Calculated properties

Li4Tc6Pt2H3 (P-3m1, #164) by a learned potential, on a structure that the potential relaxed and DFT didn't -> mean atomic volume of the structure optimised with a machine-learned potential and not with DFT 11.54 Å³ per atom, MLIP formation energy (MLIP-relaxed structure, no DFT relaxation) -0.252 eV per atom, ML-potential decomposition energy (negative if stable, structure relaxed by the potential and not by DFT) 94 meV per atom
BaTl3Sb4 (Im-3m, #229) by a learned potential, on a structure that the potential relaxed and DFT didn't -> mean atomic volume of the structure optimised with a machine-learned potential and not with DFT 29.28 Å³ per atom, MLIP formation energy (MLIP-relaxed structure, no DFT relaxation) -0.112 eV per atom, ML-potential decomposition energy (negative if stable, structure relaxed by the potential and not by DFT) 224 meV per atom
KTl5 (P6/mmm, #191) by a learned potential, on a structure that the potential relaxed and DFT didn't -> mean atomic volume of the structure optimised with a machine-learned potential and not with DFT 31.93 Å³ per atom, MLIP formation energy (MLIP-relaxed structure, no DFT relaxation) -0.012 eV per atom, ML-potential decomposition energy (negative if stable, structure relaxed by the potential and not by DFT) 66 meV per atom
K3Cu4S4 (Cmce) by a learned potential, on a structure that the potential relaxed and DFT didn't -> mean atomic volume of the structure optimised with a machine-learned potential and not with DFT 22.84 Å³ per atom, MLIP formation energy (MLIP-relaxed structure, no DFT relaxation) -0.727 eV per atom, ML-potential decomposition energy (negative if stable, structure relaxed by the potential and not by DFT) 70 meV per atom
Li6Zr2Pt4Cd3 (I4/mmm, #139) by a learned potential, on a structure that the potential relaxed and DFT didn't -> mean atomic volume of the structure optimised with a machine-learned potential and not with DFT 16.42 Å³ per atom, MLIP formation energy (MLIP-relaxed structure, no DFT relaxation) -0.540 eV per atom, ML-potential decomposition energy (negative if stable, structure relaxed by the potential and not by DFT) 32 meV per atom
Li4Tc6H5 (R-3m) by a learned potential, on a structure that the potential relaxed and DFT didn't -> mean atomic volume of the structure optimised with a machine-learned potential and not with DFT 9.92 Å³ per atom, MLIP formation energy (MLIP-relaxed structure, no DFT relaxation) -0.194 eV per atom, ML-potential decomposition energy (negative if stable, structure relaxed by the potential and not by DFT) 78 meV per atom
YNbO4 (Pnna, #52) by a learned potential, on a structure that the potential relaxed and DFT didn't -> mean atomic volume of the structure optimised with a machine-learned potential and not with DFT 12.04 Å³ per atom, MLIP formation energy (MLIP-relaxed structure, no DFT relaxation) -3.492 eV per atom, ML-potential decomposition energy (negative if stable, structure relaxed by the potential and not by DFT) -109 meV per atom [lab value: YNbO4 (C2/c): volume 12.36 Å³/atom (diffraction)]
K3GeOH3 (R3m, #160) by a learned potential, on a structure that the potential relaxed and DFT didn't -> mean atomic volume of the structure optimised with a machine-learned potential and not with DFT 18.62 Å³ per atom, MLIP formation energy (MLIP-relaxed structure, no DFT relaxation) -0.548 eV per atom, ML-potential decomposition energy (negative if stable, structure relaxed by the potential and not by DFT) 152 meV per atom
Nb8RhIn (P4/mmm, #123) by a learned potential, on a structure that the potential relaxed and DFT didn't -> mean atomic volume of the structure optimised with a machine-learned potential and not with DFT 17.70 Å³ per atom, MLIP formation energy (MLIP-relaxed structure, no DFT relaxation) -0.097 eV per atom, ML-potential decomposition energy (negative if stable, structure relaxed by the potential and not by DFT) 60 meV per atom
Sr2PdH4 (I4/mmm, #139) by a learned potential, on a structure that the potential relaxed and DFT didn't -> mean atomic volume of the structure optimised with a machine-learned potential and not with DFT 13.98 Å³ per atom, MLIP formation energy (MLIP-relaxed structure, no DFT relaxation) -0.467 eV per atom, ML-potential decomposition energy (negative if stable, structure relaxed by the potential and not by DFT) 132 meV per atom
Li14Cu27Sb5 (P-3, #147) by a learned potential, on a structure that the potential relaxed and DFT didn't -> mean atomic volume of the structure optimised with a machine-learned potential and not with DFT 13.70 Å³ per atom, MLIP formation energy (MLIP-relaxed structure, no DFT relaxation) -0.252 eV per atom, ML-potential decomposition energy (negative if stable, structure relaxed by the potential and not by DFT) 49 meV per atom
BaSiS3 (P63/mmc, #194) by a learned potential, on a structure that the potential relaxed and DFT didn't -> mean atomic volume of the structure optimised with a machine-learned potential and not with DFT 21.62 Å³ per atom, MLIP formation energy (MLIP-relaxed structure, no DFT relaxation) -1.404 eV per atom, ML-potential decomposition energy (negative if stable, structure relaxed by the potential and not by DFT) 197 meV per atom
CoB2N2 (P3m1, #156) by a learned potential, on a structure that the potential relaxed and DFT didn't -> mean atomic volume of the structure optimised with a machine-learned potential and not with DFT 6.98 Å³ per atom, MLIP formation energy (MLIP-relaxed structure, no DFT relaxation) -0.885 eV per atom, ML-potential decomposition energy (negative if stable, structure relaxed by the potential and not by DFT) 180 meV per atom
MgZr6CdAl2 (Cmmm, #65) by a learned potential, on a structure that the potential relaxed and DFT didn't -> mean atomic volume of the structure optimised with a machine-learned potential and not with DFT 20.74 Å³ per atom, MLIP formation energy (MLIP-relaxed structure, no DFT relaxation) -0.238 eV per atom, ML-potential decomposition energy (negative if stable, structure relaxed by the potential and not by DFT) 33 meV per atom
YNbC2 (I41/amd, #141) by a learned potential, on a structure that the potential relaxed and DFT didn't -> mean atomic volume of the structure optimised with a machine-learned potential and not with DFT 13.04 Å³ per atom, MLIP formation energy (MLIP-relaxed structure, no DFT relaxation) -0.488 eV per atom, ML-potential decomposition energy (negative if stable, structure relaxed by the potential and not by DFT) 105 meV per atom
Li11Cu7Sb2 (P-3m1, #164) by a learned potential, on a structure that the potential relaxed and DFT didn't -> mean atomic volume of the structure optimised with a machine-learned potential and not with DFT 15.52 Å³ per atom, MLIP formation energy (MLIP-relaxed structure, no DFT relaxation) -0.274 eV per atom, ML-potential decomposition energy (negative if stable, structure relaxed by the potential and not by DFT) 26 meV per atom
RbPdH (P4/nmm, #129) by a learned potential, on a structure that the potential relaxed and DFT didn't -> mean atomic volume of the structure optimised with a machine-learned potential and not with DFT 24.67 Å³ per atom, MLIP formation energy (MLIP-relaxed structure, no DFT relaxation) -0.098 eV per atom, ML-potential decomposition energy (negative if stable, structure relaxed by the potential and not by DFT) 121 meV per atom
Sc3TeS3 (P63/m, #176) by a learned potential, on a structure that the potential relaxed and DFT didn't -> mean atomic volume of the structure optimised with a machine-learned potential and not with DFT 25.50 Å³ per atom, MLIP formation energy (MLIP-relaxed structure, no DFT relaxation) -1.848 eV per atom, ML-potential decomposition energy (negative if stable, structure relaxed by the potential and not by DFT) 158 meV per atom
NaPt4In4 (I422) by a learned potential, on a structure that the potential relaxed and DFT didn't -> mean atomic volume of the structure optimised with a machine-learned potential and not with DFT 23.19 Å³ per atom, MLIP formation energy (MLIP-relaxed structure, no DFT relaxation) -0.216 eV per atom, ML-potential decomposition energy (negative if stable, structure relaxed by the potential and not by DFT) 288 meV per atom
Sr2MgMoN4 (I-4, #82) by a learned potential, on a structure that the potential relaxed and DFT didn't -> mean atomic volume of the structure optimised with a machine-learned potential and not with DFT 15.69 Å³ per atom, MLIP formation energy (MLIP-relaxed structure, no DFT relaxation) -0.847 eV per atom, ML-potential decomposition energy (negative if stable, structure relaxed by the potential and not by DFT) 88 meV per atom
Ba3Mg26P6 (P4/mmm) by a learned potential, on a structure that the potential relaxed and DFT didn't -> mean atomic volume of the structure optimised with a machine-learned potential and not with DFT 23.00 Å³ per atom, MLIP formation energy (MLIP-relaxed structure, no DFT relaxation) -0.417 eV per atom, ML-potential decomposition energy (negative if stable, structure relaxed by the potential and not by DFT) 64 meV per atom
Cs6Te (P63/mmc, #194) by a learned potential, on a structure that the potential relaxed and DFT didn't -> mean atomic volume of the structure optimised with a machine-learned potential and not with DFT 86.27 Å³ per atom, MLIP formation energy (MLIP-relaxed structure, no DFT relaxation) -0.427 eV per atom, ML-potential decomposition energy (negative if stable, structure relaxed by the potential and not by DFT) 89 meV per atom
CaIr2SiB (I4mm, #107) by a learned potential, on a structure that the potential relaxed and DFT didn't -> mean atomic volume of the structure optimised with a machine-learned potential and not with DFT 14.68 Å³ per atom, MLIP formation energy (MLIP-relaxed structure, no DFT relaxation) -0.679 eV per atom, ML-potential decomposition energy (negative if stable, structure relaxed by the potential and not by DFT) 89 meV per atom
Ba2Ge (P4/nmm, #129) by a learned potential, on a structure that the potential relaxed and DFT didn't -> mean atomic volume of the structure optimised with a machine-learned potential and not with DFT 39.15 Å³ per atom, MLIP formation energy (MLIP-relaxed structure, no DFT relaxation) -0.506 eV per atom, ML-potential decomposition energy (negative if stable, structure relaxed by the potential and not by DFT) 78 meV per atom [lab value: Ba2Ge (Pnma): volume 38.42 Å³/atom (diffraction)]